Simulation summary

[LDA+U] Bi2O6PbTi (space group R3, No. 146): volume = 15 Å³ per atom
[PET-OMat-S (machine-learned potential)] ordered Ba0.5Ca0.5Mg2Sb2 (space group P2/m, No. 10): volume = 31 Å³ per atom
[PET-OMat-S+D3(BJ) (machine-learned potential)] delta-AlHO2 (space group Pmn21, No. 31): volume = 7 Å³ per atom [experiment: volume = 7.05 Å³/atom (diffraction)]
[SevenNet-0 (machine-learned potential)] Cd2Se2SnTe (space group P3m1, No. 156), under 6 GPa pressure: volume = 24 Å³ per atom
[DFT-PBEsol] NbO4Zr (space group R-3m, No. 166): volume = 10 Å³ per atom
[PBE+D3(BJ)] MgO3Sn2 (space group P21/m, No. 11), uniaxially strained by +2.4% along [010]: volume = 17 Å³ per atom
[PET-MAD-S 1.6+D3(BJ) (machine-learned potential)] ZnSnO2 (space group P4/nmm): volume = 14 Å³ per atom
[PBE+D3(BJ)] ordered W0.75Mo0.25S0.75Se1.25 (space group Cm, No. 8), under biaxial strain of -0.8% in the (100) plane: volume = 19 Å³ per atom
[PET-MAD-S 1.6 (machine-learned potential)] PbSeTe4Zn4 (space group R3m, No. 160): volume = 30 Å³ per atom
[SevenNet-0 (machine-learned potential)] ordered PtGe0.125Si0.875 (space group Pm, No. 6), under biaxial strain of -3% in the (100) plane: volume = 16 Å³ per atom
[DFT-r2SCAN] As5Ga4In2Sb (space group P3m1, No. 156): volume = 26 Å³ per atom
[DFT-PBEsol] LaNaO6Zr2 (space group Pmma, No. 51), Pmma ordering, 33% unlike pairs: volume = 13 Å³ per atom